[CHGNet 0.3.0+D3(BJ) (machine-learned potential)] AlSiCN (P3m1), +1.2% biaxial strain in the (0001) plane: average volume per atom = 10 Å³/atom
[r2SCAN+D3(BJ)-ATM+SOC] WPtAg (P4/nmm), -2.4% biaxial strain in the (001) plane: average volume per atom = 16 Å³/atom
[DFT (r2SCAN)] Sn4PbSe5 (C2/m): average volume per atom = 28 Å³/atom
[DFT (r2SCAN)] CuLiTi4 (Cmmm): average volume per atom = 16 Å³/atom
[HSE12s] GaAg2LaS4 (I-4): average volume per atom = 26 Å³/atom
[PET-OMat-S (machine-learned potential)] Al2RhZr (Cmcm): average volume per atom = 17 Å³/atom
[MACE-MPA-0 (machine-learned potential)] SnRh3 (P63/mmc): average volume per atom = 15 Å³/atom
[DFT (r2SCAN)] BaNaSF (P4/nmm), +2.4% uniaxial strain along [001]: average volume per atom = 23 Å³/atom
[DFT (PBEsol)] AgCu2 (Fd-3m): average volume per atom = 13 Å³/atom
[PET-OMAD-S (machine-learned potential)] Mg2PbS3 (P-3m1), +1% biaxial strain in the (0001) plane: average volume per atom = 20 Å³/atom
[DFT (r2SCAN)] GaTlSe2 (Pmn21): average volume per atom = 26 Å³/atom [measured: GaTlSe2 (I4/mcm): volume = 26.01 Å³/atom (diffraction)]
[hybrid DFT (HSE06)] HgCuNaSiSSe3 (P1): average volume per atom = 24 Å³/atom